LaLuTe3 in Cmcm
functional: BEEF-vdW
mass density: 6.83 g/cc

KVO2 in I-42d
functional: r2SCAN+rVV10
magnetic moment: 0.50 μB/atom

tetragonal silver mercury iodide
functional: HSE06 hybrid DFT
computed minimum direct energy gap: 2.22 eV
measured: Ag2HgI4 (I-4): band gap = 2.45 eV (nanostructure, diffuse reflectance)

GdCoZnGa3 in Cmcm
functional: r2SCAN+rVV10
largest local moment: 7.10 Bohr magnetons
saturation magnetic polarisation J_s: 0.00 T
abs(P(E_F)): 0.0 %
energy by which FM order is favored over the best competing order: -14 meV per magnetic atom

ordered Mg0.5Cd0.5Te in R3m
functional: r2SCAN meta-GGA
mass density: 4.71 g/cc
energy relative to competing phases: 2 meV per atom
crystal binding energy relative to isolated atoms: 2.64 eV per atom

Bi2MgSe2S2 in R-3m
functional: HSE06+D3
computed band gap: 1.18 eV

SrCr2O3 in Cmmm
functional: r2SCAN+rVV10
largest local moment: 2.75 Bohr magnetons
saturation magnetic polarisation J_s: 0.00 T
energy by which FM order is favored over the best competing order: -327 meV per magnetic atom

VFe2Ru in P4mm
functional: r2SCAN meta-GGA
largest local moment: 3.11 Bohr magnetons
saturation magnetic polarisation J_s: 1.12 T
abs(P(E_F)): 38 %

TiMo2C2 in Cmc21
functional: DFT (PBEsol)
formation enthalpy: -0.52 eV per atom

gadolinium calcium oxyborate in Cm
functional: r2SCAN meta-GGA
magnetic moment: 0.00 μB/atom

tistarite (titanium sesquioxide)
functional: HSE06+D3
mass density: 4.76 g/cc
measured: density = 4.574 g/cm³ (corundum, 298 K, X-ray diffraction)

TlMgBr3 in R-3
functional: HSE06 hybrid DFT
computed minimum direct energy gap: 4.35 eV

4H-lead(II) iodide
functional: r2SCAN+rVV10
magnetic moment: 0.00 μB/atom

Cr2TiO6 in P4_2/mnm
functional: r2SCAN meta-GGA
energy relative to competing phases: 51 meV per atom
total DOS at the Fermi energy: 0.27 per eV per atom

BaBeSn2S6 in P1
functional: r2SCAN+rVV10
volume: 24.1 Å3/atom

Li4Ti3O8 in F222
functional: r2SCAN meta-GGA
mass density: 3.54 g/cc
energy relative to competing phases: 45 meV per atom
crystal binding energy relative to isolated atoms: 5.79 eV per atom